{"compound": "Si2B11P", "space_group": "#8", "method": "r²SCAN", "volume [Å³/atom]": 9.6}
{"compound": "Cu3(PO4)2", "space_group": "#14", "method": "HSE06", "volume [Å³/atom]": 10.6, "experimental value": "Cu3(PO4)2 (P-1): volume 10.82 Å³/atom (diffraction)"}
{"compound": "La2GeS", "space_group": "#166", "method": "r2SCAN+rVV10", "volume [Å³/atom]": 28.2}
{"compound": "CaV4O9", "space_group": "#85", "method": "r2SCAN+U", "volume [Å³/atom]": 12.3, "experimental value": "volume 12.42 Å³/atom (diffraction)"}
{"compound": "Lu2MoO5", "space_group": "#12", "method": "r²SCAN", "volume [Å³/atom]": 12.7}
{"compound": "V3AlBi", "space_group": "R3m", "system": "no spin", "method": "r2SCAN+rVV10", "volume [Å³/atom]": 18.0}
{"compound": "Ga2TiO4", "space_group": "#10", "method": "r²SCAN", "volume [Å³/atom]": 12.9}
{"compound": "Ti3Ni4Bi4", "space_group": "#121", "method": "r²SCAN", "volume [Å³/atom]": 19.6}
{"compound": "NiNb2N4", "space_group": "#13", "method": "r²SCAN", "volume [Å³/atom]": 11.7}
{"compound": "NiMnS2", "space_group": "#160", "method": "r2SCAN+rVV10", "volume [Å³/atom]": 15.8}
{"compound": "TaPt2B", "space_group": "#194", "method": "r²SCAN", "volume [Å³/atom]": 13.9}
{"compound": "ThC", "space_group": "R3m", "method": "r²SCAN", "volume [Å³/atom]": 19.3, "experimental value": "ThC (Fm-3m): volume 24.46 Å³/atom (diffraction)"}
{"compound": "VMo2N4", "space_group": "Pnnm", "method": "r²SCAN", "volume [Å³/atom]": 10.2}
{"compound": "Fe2W2O9", "space_group": "R-3c", "method": "r²SCAN", "volume [Å³/atom]": 10.8}
{"compound": "PdTiO4", "space_group": "#119", "method": "r2SCANh", "volume [Å³/atom]": 11.6}
{"compound": "Ga2SnO3", "space_group": "#164", "method": "r2SCAN+rVV10", "volume [Å³/atom]": 16.2}
{"compound": "NbTcCo", "space_group": "#74", "method": "r²SCAN", "volume [Å³/atom]": 14.5}
{"compound": "FeCo", "space_group": "#166", "method": "r²SCAN", "volume [Å³/atom]": 11.6, "experimental value": "FeCo (Pm-3m): volume 11.66 Å³/atom (diffraction)"}
{"compound": "ScHf2N", "space_group": "#12", "method": "r²SCAN", "volume [Å³/atom]": 17.0}
{"compound": "YRu2O5", "space_group": "Pnma", "system": "no spin", "method": "r2SCAN+rVV10", "volume [Å³/atom]": 10.8}
{"compound": "HfMnNiZn2Ge4", "space_group": "#115", "method": "r²SCAN", "volume [Å³/atom]": 16.4}
{"compound": "CeScCdH7", "space_group": "#12", "method": "r2SCAN+rVV10", "volume [Å³/atom]": 11.4}
{"compound": "Mg2SiO4", "space_group": "Cmc21", "method": "r²SCAN", "volume [Å³/atom]": 8.7, "experimental value": "Mg2SiO4 (Pnma): volume 10.36 Å³/atom (295 K, diffraction)"}
{"compound": "Li2BaSn", "space_group": "#59", "method": "r²SCAN", "volume [Å³/atom]": 28.4}
{"compound": "ScTiPt2", "space_group": "Cm", "method": "r²SCAN", "volume [Å³/atom]": 17.2}
{"compound": "AuVSe3", "space_group": "P21/m", "method": "r2SCAN+rVV10", "volume [Å³/atom]": 22.9}
{"compound": "YCrRu", "space_group": "#74", "method": "r²SCAN", "volume [Å³/atom]": 18.1}
{"compound": "NiGe2O6", "space_group": "#136", "method": "r2SCAN+U", "volume [Å³/atom]": 9.1}
{"compound": "YMgScZrO6", "space_group": "#146", "method": "r²SCAN", "volume [Å³/atom]": 12.3}
{"compound": "LuGaO", "space_group": "P21/c", "method": "r²SCAN", "volume [Å³/atom]": 16.0}
{"compound": "MgFeTe3", "space_group": "#4", "system": "nonmagnetic calculation", "method": "r2SCAN+rVV10", "volume [Å³/atom]": 24.8}
{"compound": "MoAgSi2", "space_group": "#129", "method": "r²SCAN", "volume [Å³/atom]": 14.4}